NdSb in I4/mmm, sheared by +1.5% between the [100] and [001] axes / PBEsol / net spin moment: 0.00 μB per atom; vs experimental value: unstrained NdSb (Fm-3m): saturation moment per atom 1.405 μB (single crystal, in a saturating field, 1.8 K, high-field magnetization)
VWS2Te2 in P3m1 / r²SCAN+rVV10 / net spin moment: 0.15 μB per atom
infinite-layer FeCaO2 in P4/mmm / PBE / net spin moment: 0.76 μB per atom
corundum-type Mn2O3 in R-3c / PBE (remark: not the ground state) / net spin moment: 1.27 μB per atom
Ru4SiPd in P-6m2 / PBEsol / net spin moment: 0.14 μB per atom
Fe2Hf in Fd-3m / LDA / net spin moment: 0.84 μB per atom; vs experimental value: saturation moment per atom 1.12 μB (4.2 K, saturation magnetization)
orthorhombic CrVO4 in Cmcm, -1.5% uniaxial strain along [001] / PBE / net spin moment: 0.50 μB per atom
Fe2Pt3Ni3 in P4mm, +2% uniaxial strain along [001], other dimensions held / PBE / net spin moment: 1.15 μB per atom
VRuBa2O6 in P4/mmm, under uniaxial strain of +2% in the [110] direction / PBE / net spin moment: 0.15 μB per atom
ordered VSe0.5Te0.5 in P-6m2 / PBEsol (remark: not the ground state) / net spin moment: 1.01 μB per atom
Ba2V2AgO6 in I4/mmm / PBE+U / net spin moment: 0.00 μB per atom
CoMnF4 in Cmm2 / revPBE / net spin moment: 0.00 μB per atom
PtCoFe2 in Pmm2, biaxial ε_∥ = -0.8%, (001) plane / PBE / net spin moment: 1.95 μB per atom
1T-VTe2 in P-3m1, +3% uniaxial strain along [0001] / LDA (VWN) / net spin moment: 0.00 μB per atom
VZrS2Se2 in P3m1, on the lattice of HfZrS2Se2 / PBE / net spin moment: 0.18 μB per atom
tavorite LiHFePO5, magnetic ordering: ferromagnetic / mBJ / net spin moment: 0.56 μB per atom
NbVO4 in Cmmm / PBEsol / net spin moment: 0.30 μB per atom
FeAgO2 in Cmcm, under uniaxial strain of +2% in the [100] direction / HSE03 / net spin moment: 0.00 μB per atom
Cr2BiYO6 in R3 / WC / net spin moment: 0.60 μB per atom
AgCo in Cmmm / PBE / net spin moment: 0.88 μB per atom
Mn2Fe2Co in Cm, +1.2% biaxial strain in the (001) plane / vdW-DF (remark: doubtful) / net spin moment: 0.35 μB per atom
Fe6PtAu in P4/mmm / r²SCAN / net spin moment: 2.19 μB per atom
Mo3VSTe7 in P3m1 / rev-vdW-DF2 / net spin moment: 0.07 μB per atom
NiPdCoFe in Pmmm / PBEsol / net spin moment: 1.38 μB per atom; vs experimental value: Fe0.25Co0.25Ni0.25Pd0.25 (alloy, Fm-3m): saturation moment per atom 1.458 μB (50 K, isothermal magnetization curve)
MnSbSe2I in C2/m, spins ferromagnetic / LDA / net spin moment: 1.00 μB per atom
NiCoFe2 in P4/mmm / r²SCAN / net spin moment: 1.96 μB per atom
GdBO3 in C2/c / PBE+U / net spin moment: 1.40 μB per atom; vs experimental value: saturation moment per atom 1.32 μB (powder, 2 K, magnetisation saturated in 9 T)
MoSn2Se6 in C2/m / HSEsol (remark: not the ground state) / net spin moment: 0.17 μB per atom
IrCo3 in Pmm2 / LAK / net spin moment: 1.63 μB per atom
CuCo in P-6m2, under uniaxial strain of +1% in the [11-20] direction / RPBE / net spin moment: 0.81 μB per atom
MnCo6Pt in P4/mmm, +1.5% biaxial strain in the (100) plane, other dimensions held / PBE / net spin moment: 1.53 μB per atom
CoAgLaGe2 in I-4m2 / PBEsol / net spin moment: 0.26 μB per atom